Simulation summary

| formula | space group | system | method | remark | volume [Å³ per atom] | measured |
|---|---|---|---|---|---|---|
| rutile ZnF2 | P42/mnm | - | SevenNet-0 (machine-learned potential) | - | 12.2 | volume 11.56 Å³/atom (293 K, diffraction) |
| Sn2PtS3Se3 | Cm | - | rVV10 | - | 23.7 | - |
| B3BiAsSb | P3m1 | - | PBEsol | - | 17.2 | - |
| Hg2BaAs2 | I4/mmm | +2.4% uniaxial strain parallel to [110] | PBEsol | - | 25.7 | - |
| Cu2NiCo | Pmm2 | +0.5% uniaxial strain parallel to [001] | PBE | - | 11.5 | - |
| Cu2Rh | I4/mmm | - | PBE | - | 12.8 | - |
| WZn6O8 | Fm-3m | at a pressure of 2 GPa | r2SCAN+rVV10 | - | 10.6 | - |
| PbNa2GeO4 | P-3m1 | at a pressure of 4 GPa | PET-OMAD-S (machine-learned potential) | - | 15.0 | - |
| Al2TeSe | P3m1 | - | r2SCAN+D3(BJ) | - | 27.9 | - |
| VTaN2 | Amm2 | - | MACE-MPA-0 (machine-learned potential) | - | 9.9 | - |
| simple cubic Bi | Pm-3m | at a pressure of 0.5 GPa | WC | - | 33.2 | Bi (R-3m) at ambient pressure: volume 35.38 Å³/atom (diffraction) |
| MoWO6 | P4cc | - | PBE | - | 14.0 | - |
| AlNi | R-3m | (0001) in-plane biaxial strain of +3% | MEAM (force field) | - | 13.2 | unstrained AlNi (Pm-3m): volume 11.96 Å³/atom (diffraction) |
| InGa2N3 | Cm | Cm order with 44% unlike pairs | PET-OMAD-S (machine-learned potential) | - | 12.7 | - |
| Ni2Al3 | R-3m | (11-20) in-plane biaxial strain of +2% | SevenNet-l3i5 (machine-learned potential) | - | 13.9 | - |
| ZrGeSi2O8 | P3 | at a pressure of 2 GPa | r²SCAN | - | 17.5 | - |
| Cr3Si4As2 | C222 | - | PBEsol | - | 12.7 | - |
| Ti3Sr2BaO9 | P4/mmm | +3% uniaxial strain parallel to [110] | rigid-ion Morse (force field) | - | 12.5 | - |
| InLi | Fd-3m | - | PBE | - | 20.5 | volume 19.53 Å³/atom (diffraction) |
| Ag5AsBr2 | R-3m | - | MACE-MPA-0 (machine-learned potential) | - | 23.9 | - |
| AlGa3As4 | P-4m2 | - | r2SCAN+D3(BJ) | - | 22.5 | - |
| HfSiC2 | P3m1 | - | MACE-MPA-0 (machine-learned potential) | doubtful: it relaxed to a cell whose proportions differ from the given one's by over 8% | 13.0 | - |
| olivine FeLiPO4 | - | (001) in-plane biaxial strain of -2% | PET-OMat-S (machine-learned potential) | not the ground state | 10.5 | unstrained FeLiPO4 (Pnma): volume 10.39 Å³/atom (293 K, diffraction) |
| ScAlO3 | R3m | -1% uniaxial strain along [11-20] | PET-MAD-S 1.6 (machine-learned potential) | - | 10.3 | unstrained ScAlO3 (Pnma): volume 9.30 Å³/atom (diffraction) |
| Na2KPS4 | I-42m | - | PBEsol | - | 24.5 | - |
| Ca3AsSb | Pm-3m | - | PBEsol | - | 31.8 | - |
| ZrHf3O8 | C222 | - | PBE | - | 14.1 | - |
| TiZrHf2O8 | P-42m | +1.6% uniaxial strain parallel to [100] | MACE-MPA-0+D3(BJ) (machine-learned potential) | - | 10.9 | - |
| Nb4AlTe8 | F-43m | +3% biaxial strain in the (111) plane | PBEsol | - | 27.0 | - |
| BaSi | Cmcm | - | SevenNet-0 (machine-learned potential) | - | 31.8 | volume 30.97 Å³/atom (diffraction) |
| bcc Ag | - | - | r²SCAN | - | 17.5 | Ag (Fm-3m): volume 17.06 Å³/atom (diffraction) |
| cubic perovskite MgCsF3 | - | +3% uniaxial strain parallel to [111] | PBE | - | 15.8 | - |